B5N2P2As (I-4m2) by B3PW91 → calculated smallest direct gap 1.594 eV
Ag2MgGeSe2Te2 (C2), on the lattice of Ag2CdGeSe2Te2 by DFT-PBEsol (remark: doubtful: the gap is so narrow that the bands may be crossed or inverted) → calculated smallest direct gap 0.145 eV
magnesium orthogermanate (Mg2GeO4) (I-42d) by r²SCAN+D3(BJ)-ATM (remark: doubtful) → hole mass (harmonic mean over directions) 3.227 m_e
TiNbC (R3m) by DFT-PBEsol → lattice constant a 3.094 Å, lattice constant c 14.48 Å, density 6.341 g/cm³, mean distance to the nearest neighbour 2.120 Å
Sc4In2C (I4/mmm), on the lattice of Sc4In2O by DFT-r2SCAN → mean distance to the nearest neighbour 2.490 Å, mean distance from the C site to its 6 nearest neighbours 2.248 Å
BeZnSe2 (P-4m2) by DFT (LDA) → lowest optical phonon at the zone centre (negative if imaginary) 103.0 cm⁻¹, mean electronic relative permittivity 6.707, long-wavelength refractive index (mean over directions) 2.590, birefringence (extraordinary less ordinary index) 0.015
SrIr3B2 (P6/mmm) by DFT-PBEsol → resistivity times mean free path, ρλ (in the basal plane) 22.30 10⁻¹⁶ Ω m², resistivity times mean free path, ρλ (along c) 21.73 10⁻¹⁶ Ω m², Poisson's ratio (Hill average) 0.258, longitudinal speed of sound in a polycrystal 5.466 km/s, transverse speed of sound in a polycrystal 3.123 km/s, elastic Debye temperature 434.0 K
ordered Mg0.2Cd0.8Te0.6S0.4 (Cm) by DFT-r2SCAN → hole mass (harmonic mean over directions) 0.336 m_e, highest zone-centre vibration of the computed cell 343.8 cm⁻¹, energy of mixing from MgCd4Te5 and MgCd4S5 in the Imm2 structure 35.74 meV/atom
Y2InP (C2/m) by DFT-r2SCAN → density of states within about 0.4 eV of the Fermi level 0.447 states/eV per atom
YCo4Ga (F-43m), -3% uniaxial strain along [001] by PET-OMat-S (machine-learned potential) (remark: without LO-TO splitting) → highest zone-center phonon 300 cm-1
lanthanum scandium oxide (LaScO3) (P-6m2) by DFT-r2SCAN → volume 18.7 Å³/atom [measured: LaScO3 (Pnma): volume 13.31 Å³/atom (diffraction)]
SrCaTe2 (P4/mmm) by mBEEF → volume 35.9 Å³/atom
TiWPtCu (Pmmm) by WC → formation energy -0.22 eV/atom
silicon(IV) oxide (SiO2) (P2_1/c), +0.75% biaxial strain in the (100) plane by non-SCC DFTB (tight binding) → volume 13.6 Å³/atom [measured: unstrained SiO2 (P3121): volume 12.56 Å³/atom (diffraction)]
plumbous bromide (PbBr2) (P3m1) by DFT (LDA) (remark: without LO-TO splitting) → highest zone-center phonon 161 cm-1
HfAg2 (P4/nmm) by optB88-vdW → volume 19.1 Å³/atom
VNi3Se4 (P-43m) by r²SCAN+SOC → density of states within about 0.2 eV of the Fermi level 1.172 states/eV per atom
bismuth(III) bromide (BiBr3) (C2/m) by DFT-HSE06 → calculated band gap 3.45 eV
CdCuOS (P4/nmm), -1.5% biaxial strain in the (100) plane by PBEsol+DMFT → largest lasting moment of a d shell in the paramagnet 0.719 μB, largest instantaneous moment of a d shell 0.881 μB
ordered Sc1.5Ga0.5YN3 (P-6m2) by DSH → calculated smallest direct gap 2.929 eV
NdInOSe2 (P4/nmm) by DFT-PBEsol → volume 21.1 Å³/atom
NaAgLiRhH6 (F-43m) by PET-OMAD-S (machine-learned potential) → volume 8.6 Å³/atom
lead monotelluride (PbTe) (P6_3/mmc), -1.6% uniaxial strain along [11-20] by SevenNet-l3i5 (machine-learned potential) → volume 35.3 Å³/atom [measured: unstrained PbTe (Fm-3m): volume 33.90 Å³/atom (diffraction)]
ordered In0.2Ga0.8P0.2Sb0.8 (R3m) by optB88-vdW → density of states within about 0.2 eV of the Fermi level 0.067 states/eV per atom